DFT results

| Compound | Symmetry | System | Functional | Remark | Result | lab value |
|---|---|---|---|---|---|---|
| Na3AuI4 | R-3m | - | DFT (PBE) | - | directionally averaged hole effective mass (harmonic mean) 0.965 mₑ | - |
| TaV2MoCN3 | P3m1 | (0001)-plane biaxial strain: -2.4% | DFT (PBEsol) | - | calculated band gap 0.0 eV | - |
| ZrSi2Ge3 | P3m1 | - | PET-OMat-S (machine-learned potential) | - | atomic volume 24 Å³/atom | - |
| KSrHfBiO6 | P4/nmm | - | SevenNet-0 (machine-learned potential) | - | atomic volume 15 Å³/atom | - |
| ordered CdS0.5Se0.5 | - | freestanding sheet | DFT (PBE) | doubtful | EA 4.7 eV | - |
| LiAsP3O10H | C2 | - | revPBE | - | directionally averaged hole effective mass (harmonic mean) 1.244 mₑ | - |
| TaW2MoN4 | P3m1 | (0001)-plane biaxial strain: +1.2% | DFT (PBEsol) | - | density of states N(E) averaged over approximately EF ± 0.2 eV 0.711 states/eV per atom; energy relative to the unstrained structure 2.664 meV atom⁻¹; ⟨σ∥⟩ (tension positive) 3.273 GPa | - |
| Ru2CoCuAl2 | P4/mmm | - | DFT (PBE) | - | atomic volume 13 Å³/atom | - |
| NbZrCN | P4/mmm | -1.5% uniaxial strain along [100], other dimensions held | DFT (r2SCAN) | - | density of states at the Fermi energy 0.341 states/eV per atom; mean magnitude of the group velocity on the Fermi surface 8.166 10⁵ m/s | - |
| TiMg | Pm-3m | - | DFT (r2SCAN) | - | C44 81.59 GPa; ν_VRH 0.280 | - |
| Cu2H | C2/m | - | DFT (PBE) | - | mass density 7.999 g cm⁻³; mean nearest-neighbour distance 1.908 Å; a-axis length 4.571 Å; length of lattice vector b 2.648 Å; lattice constant c 4.642 Å; angle between the a and c axes of the conventional cell 108.8 degrees | - |
| orthorhombic V2O5 | Pmmn | (100)-plane biaxial strain: +1% | RPBE | - | directionally averaged hole effective mass (harmonic mean) 3.347 mₑ | - |
| Sc2AgSiN4 | P-6m2 | at the lattice parameters of Sc2AgGeN4 | vdW-DF-C09 | doubtful | density of states N(E) averaged over approximately EF ± 0.2 eV 0.173 states/eV per atom | - |
| ReO3-type AlF3 | - | - | DFT (PBE) | - | ν_VRH 0.246; polycrystalline longitudinal sound velocity 8.887 km/s; speed of sound (shear waves, polycrystal) 5.156 km/s; Debye temperature from elastic constants 739.6 K | - |
| TaMo | R-3m | (0001)-plane biaxial strain: +3% | DFT (r2SCAN) | - | density of states N(E) averaged over approximately EF ± 0.2 eV 0.814 states/eV per atom; ⟨σ∥⟩ (tension positive) 9.950 GPa | - |
| L12 TaRh3 | Pm-3m | - | DFT (r2SCAN) | - | density of states N(E) averaged over approximately EF ± 0.2 eV 0.494 states/eV per atom; mean magnitude of the group velocity on the Fermi surface 5.572 10⁵ m/s | - |
| Fe2Co2Ni | I4mm | - | EAM (force field) | - | lowest optical-branch frequency at the BZ center (negative for an imaginary mode) 165.0 cm⁻¹ | - |
| hexagonal-diamond Ge | - | - | DFT (PBE) | - | atomic volume 24 Å³/atom | Ge (Fd-3m): volume = 22.63 Å³/atom (298 K, diffraction) |
| ordered Mg0.4Cd0.2Zn0.4O | R3m | - | MACE-MPA-0 (machine-learned potential) | without LO-TO splitting | highest optical phonon frequency at Γ 560 cm⁻¹ | - |
| TiSnS4 | Imma | (001)-plane biaxial strain: -3% | DFT (LDA) | - | calculated band gap 0.0 eV | - |
| α-TiPt | - | - | PET-OMAD-S (machine-learned potential) | - | atomic volume 15 Å³/atom | TiPt (Pm-3m): volume = 16.26 Å³/atom (diffraction) |
| NbPt2 | Immm | - | DFT (PBEsol) | - | formation enthalpy -0.7 eV atom⁻¹ | - |
| Ge2Al2Te5 | P-3m1 | - | rVV10 | - | mass density 5.450 g cm⁻³; mean nearest-neighbour distance 2.899 Å; a-axis length 4.162 Å; lattice constant c 17.00 Å; avg. NN distance at the Al site (3 neighbors) 2.760 Å | - |
| NbWSe4 | P-6m2 | -3.6% biaxial strain in the (0001) plane | PBE+D3(BJ) | without LO-TO splitting | highest optical phonon frequency at Γ 332 cm⁻¹ | - |